Computed values

compound; symmetry; case; method; remark; result; experimental value
MoNbAs3; C2/m; -; PBEsol; -; Θ_D (elastic) 366.1 K; -
SbNO; Cc; -; AM05; doubtful: it relaxed to a cell whose proportions differ from the given one's by over 8%; "transverse sound velocity v_t of the polycrystalline aggregate 1.504 km/s; Θ_D (elastic) 184.6 K"; -
Nb8V; I4/mmm; -2.4% uniaxial strain along [001]; r²SCAN; -; "a 9.901 angstrom; lattice constant c 3.192 angstrom; density 8.428 g/cc; mean nearest-neighbour (NN) spacing 2.787 angstrom; min. Nb–1NN distance 2.769 angstrom; longest center-to-vertex distance in the Nb coordination polyhedron 3.351 angstrom"; -
B-Ta2O5; C2/c; -4.5% uniaxial strain along [100]; HSE06; -; "theoretical lowest direct bandgap 5.077 eV; ΔE vs. the undeformed cell 22.72 meV atom⁻¹; stress along the uniaxial loading direction (positive for tension) -13.16 GPa"; unstrained Ta2O5 (Amm2): band gap = 4.0 eV (powder, diffuse reflectance)
Ta15Ru; Pm-3m; -; PBEsol; -; mean atomic volume 17 Å3/atom; -
MnS; P6_3mc; -; LDA; not the ground state; net spin moment 2.5 μB per atom; -
WTeO6; R-3; -; SCAN; -; median photon energy of the optical transitions 5.561 eV; -
CaMgCu2Al2; P-3m1; -; PBEsol; -; mean atomic volume 18 Å3/atom; -
TiTa2GeC4; R3m; -; r²SCAN; -; "density 10.17 g/cc; mean nearest-neighbour (NN) spacing 2.175 angstrom; a 3.120 angstrom; lattice constant c 30.82 angstrom; average distance from the Ge site to its 6 nearest neighbors 2.214 angstrom"; -
Pt2Ni3B2; C2/m; -; MACE-MPA-0 (machine-learned potential); -; minimum optical phonon frequency ω_min at the Γ point (imaginary modes negative) 84.18 cm⁻¹; -
Mo3SSe5; Cm; -0.75% biaxial strain in the (001) plane; GFN1-xTB (tight binding); -; hole conductivity effective mass (directional harmonic mean) 1.603 mₑ; -
BaSr3O8; Pmm2; +3.38% shear strain between [001] and [100]; DD-r²SCANH; -; theoretical E_gap 6.0 eV; -
IrNiZn6; Pmm2; -; PBEsol; without LO-TO splitting; ω_max(Γ) 244 cm⁻¹; -
In2AlN2As; P3m1; -2% biaxial strain in the (0001) plane; GAM; -; mean atomic volume 18 Å3/atom; -
Zn6S3Se2Te; R3m; -; Stillinger-Weber (force field); -; compression modulus 92 GPa; -
TaAu3; Pm-3m; -; PBEsol; -; formation energy 0.3 eV atom⁻¹; -